Calculated properties

formula  space group  case  theory  remark  result  lab value
Ti3Ni5 intermetallic  Im-3m  -  EAM (force field)  -  shear modulus (Hill average) 36.99 GPa; Young's modulus (Hill average) 101.2 GPa; elastic constant C11 135.4 GPa; elastic constant C12 123.4 GPa; elastic constant C44 96.34 GPa; Poisson's ratio (Hill average) 0.368  -
HgSSeZn  P3m1  -  r2SCAN meta-GGA  -  calculated smallest direct gap 0.627 eV  -
SrGaAl2Si  P-3m1  -  PET-MAD-S 1.6 (machine-learned potential)  -  formation energy -0.28 eV/atom  -
PbAl2ZrO6  P-3m1  -  SevenNet-l3i5 (machine-learned potential)  -  formation energy -2.48 eV/atom  -
Mg5ZnS6  P4/mmm  -  r2SCAN meta-GGA  -  calculated band gap 1.77 eV  -
SrCaSn2O6  P4/mmm  -  DFT (PBEsol)  -  mean electron effective mass 0.21 m_e  -
rutile F2Ni  -  uniaxial strain ε = -0.8% along [110]  DFT (PBEsol)  -  volume 10.9 Å³/atom  unstrained F2Ni (P42/mnm): volume 11.11 Å³/atom (diffraction)
Pb8S6SeTe  R-3m  -  DFT (PBE)  doubtful  mean electron effective mass 0.15 m_e  -
cubic Br6K2Sn  Fm-3m  biaxial ε∥ = -0.5%, (110) plane  DFT (PBE)  -  volume 35.3 Å³/atom  -
magnesium zinc oxide (MgZn4O5)  R3m  -  DFT (PBE)  -  mean electron effective mass 0.18 m_e  -
tin hafnium germanide (Sn2Hf3Ge5)  R3m  -  DFT (PBEsol)  -  density 6.732 g/cm³; mean distance to the nearest neighbour 2.622 Å; lattice constant a 4.309 Å; lattice constant c 52.28 Å; mean distance from the Hf site to its 4 nearest neighbours 2.613 Å  -
BrIn2Sb  P-6m2  with the lattice vectors of In2AsBr  rev-vdW-DF2  -  density of states within about 0.2 eV of the Fermi level 0.385 states/eV per atom  -
titanium tantalum niobium carbide (TiTaNbC3)  P-3m1  P-3m1 atomic arrangement with 33% mixed pairs  optB88-vdW  -  volume 10.9 Å³/atom  -
Al2SeTe  R3m  -  PBE+D3(BJ)  -  hole mass (harmonic mean over directions) 0.328 m_e  -
GePb3Se3Te  Cm  -  optB88-vdW  doubtful: it includes the strain energy of another functional's geometry  formation energy -0.46 eV/atom  -
CdLi2O4Si  C2/m  -  DFT (PBEsol)  -  lattice constant a 9.673 Å; lattice constant b 2.827 Å; lattice constant c 5.681 Å; density 4.692 g/cm³; mean distance to the nearest neighbour 1.902 Å; β of the conventional cell 95.72 °  -
TiV2NbO8  Pm  -  PET-OMat-S (machine-learned potential)  doubtful: it relaxed to a cell whose proportions differ from the given one's by over 8%  shear modulus (Hill average) 25.17 GPa; Young's modulus (Hill average) 69.64 GPa; Poisson's ratio (Hill average) 0.383; longitudinal speed of sound in a polycrystal 6.815 km/s; transverse speed of sound in a polycrystal 2.965 km/s; elastic Debye temperature 381.0 K  -
ClPZr  P-4m2  under 2 GPa  HSE06 hybrid DFT  -  calculated smallest direct gap 1.600 eV  -
TaNbS2Se2  -  sheet  r2SCAN meta-GGA  -  work function 5.04 eV  -
In  I4/mmm  -  DFT (PBEsol)  -  elastic constant C44 12.40 GPa  C44 6.5 GPa (single crystal)
Al2NP  P3m1  biaxial ε∥ = -2%, (0001) plane  DFT-LDA  -  energy relative to the unstrained cell 8.847 meV/atom; mean in-plane stress, positive in tension -5.016 GPa  -
hafnium niobium oxide (HfNb3O8)  Immm  -  r2SCAN meta-GGA  -  volume 12.0 Å³/atom  -
Co4InTl intermetallic  P-6m2  under 2 GPa  DFT-LDA  -  lattice constant a 4.261 Å; lattice constant c 5.012 Å; density 11.70 g/cm³; mean distance to the nearest neighbour 2.455 Å; shortest distance from Co to its first shell of neighbours 2.444 Å; longest distance from Co to its first shell of neighbours 2.775 Å  -
Ge3SnTe4  C2/m  uniaxial strain ε = -2.4% along [100]  r2SCAN meta-GGA  -  lattice constant a 13.89 Å; lattice constant b 4.328 Å; lattice constant c 7.503 Å; density 6.340 g/cm³; mean distance to the nearest neighbour 2.964 Å; shortest distance from Ge to its first shell of neighbours 2.924 Å  -